CuAs2O4 (space group P42/mbc) by HSEsol => elastic constant C33 176 GPa, elastic constant C44 17.5 GPa, elastic constant C66 24.0 GPa
AlB2-type hafnium diboride (space group P6/mmm) by SCAN => elastic constant C33 463 GPa, elastic constant C44 269 GPa, elastic constant C66 277 GPa
hexagonal close-packed lutetium by optB88-vdW => elastic constant C33 100 GPa, elastic constant C44 32.4 GPa, elastic constant C66 33.1 GPa; vs experimental value: C33 80.9 GPa (single crystal), C44 26.79 GPa (hcp, single crystal, 300 K, adiabatic), C66 27.1 GPa (hcp, single crystal, 300.1 K)
YBCO-124 (Ba2YCu4O8) by rev-vdW-DF2 => elastic constant C33 186 GPa, elastic constant C44 15.5 GPa, elastic constant C66 54.3 GPa
cubic SrF2 (space group Fm-3m) by vdW-DF-cx => elastic constant C33 122 GPa, elastic constant C44 31.7 GPa, elastic constant C66 31.7 GPa; vs experimental value: C44 30.4 GPa (single crystal)
AlB2-type zirconium diboride (space group P6/mmm) by RPBE => elastic constant C33 415 GPa, elastic constant C44 240 GPa, elastic constant C66 245 GPa; vs experimental value: C33 436 GPa (single crystal, 300 K, rectangular parallelepiped resonance), C44 248 GPa (hexagonal), C66 255.4 GPa (single crystal, 300 K, rectangular parallelepiped resonance)
orthorhombic LiGaO₂ (lithium gallate) (space group Pna2₁) by BLYP => elastic constant C33 152 GPa, elastic constant C44 49.7 GPa, elastic constant C66 52.6 GPa
TiN (titanium nitride) by vdW-DF2 => elastic constant C33 493 GPa, elastic constant C44 152 GPa, elastic constant C66 152 GPa; vs experimental value: C44 163 GPa (cubic)
K2SO4 (space group Pnma) by RPBE => elastic constant C33 23.1 GPa, elastic constant C44 6.4 GPa, elastic constant C66 13.5 GPa
spinel cadmium chromium selenide (space group Fd3̄m) by BEEF-vdW => elastic constant C33 81.2 GPa, elastic constant C44 31.3 GPa, elastic constant C66 31.3 GPa
cubic EuB₆ (europium hexaboride) (space group Pm3̄m) by revPBE => elastic constant C33 421 GPa, elastic constant C44 61.9 GPa, elastic constant C66 61.9 GPa; vs experimental value: C44 60 GPa (single crystal, 200 K, ultrasonic)
sursassite (Al₃H₃Mn₂O₁₄Si₃) by vdW-DF-cx => elastic constant C33 272 GPa, elastic constant C44 59.9 GPa, elastic constant C66 86.1 GPa
BIBO (bismuth triborate) by PBE+D3 => elastic constant C33 123 GPa, elastic constant C44 14.1 GPa, elastic constant C66 69.4 GPa
C15 lanthanum dialuminide by optB86b-vdW => elastic constant C33 144 GPa, elastic constant C44 41.6 GPa, elastic constant C66 41.6 GPa
rhombohedral bismuth selenide by SCAN => elastic constant C33 23.0 GPa, elastic constant C44 16.2 GPa, elastic constant C66 29.5 GPa
rutile titanium dioxide (space group P4₂/mnm) by revPBE => elastic constant C33 458 GPa, elastic constant C44 112 GPa, elastic constant C66 201 GPa; vs experimental value: C33 483.95 GPa (rutile, single crystal, 298 K), C44 124 GPa, C66 194.77 GPa (rutile, single crystal, 298 K)
NaI (space group Fm-3m) by GGA-PBEsol => elastic constant C33 35.9 GPa, elastic constant C44 6.8 GPa, elastic constant C66 6.8 GPa; vs experimental value: C44 7.34 GPa (rocksalt)
Gd3Ga5O12 (space group Ia-3d) by vdW-DF-cx => elastic constant C33 267 GPa, elastic constant C44 82.5 GPa, elastic constant C66 82.5 GPa; vs experimental value: C44 90.4 GPa (garnet, single crystal, 293 K)
manganese metasilicate clinopyroxene by AM05 => elastic constant C33 228 GPa, elastic constant C44 46.6 GPa, elastic constant C66 23.8 GPa
rhombohedral antimony by r2SCAN+D3 => elastic constant C33 42.2 GPa, elastic constant C44 38.9 GPa, elastic constant C66 39.7 GPa; vs experimental value: C33 44.6 GPa (rhombohedral, single crystal), C44 39.5 GPa (single crystal, 298 K), C66 34.2 GPa (single crystal, 298 K)
orthorhombic perovskite neodymium scandate by MS2 => elastic constant C33 294 GPa, elastic constant C44 88.4 GPa, elastic constant C66 104 GPa
β-B₂HfO₅ by BEEF-vdW => elastic constant C33 423 GPa, elastic constant C44 146 GPa, elastic constant C66 120 GPa
α-NiS (space group P63/mmc) by HSEsol => elastic constant C33 195 GPa, elastic constant C44 53.9 GPa, elastic constant C66 60.4 GPa
sillenite-type Bi₁₂GeO₂₀ by revPBE+D3 => elastic constant C33 126 GPa, elastic constant C44 27.4 GPa, elastic constant C66 27.4 GPa; vs experimental value: C44 25.52 GPa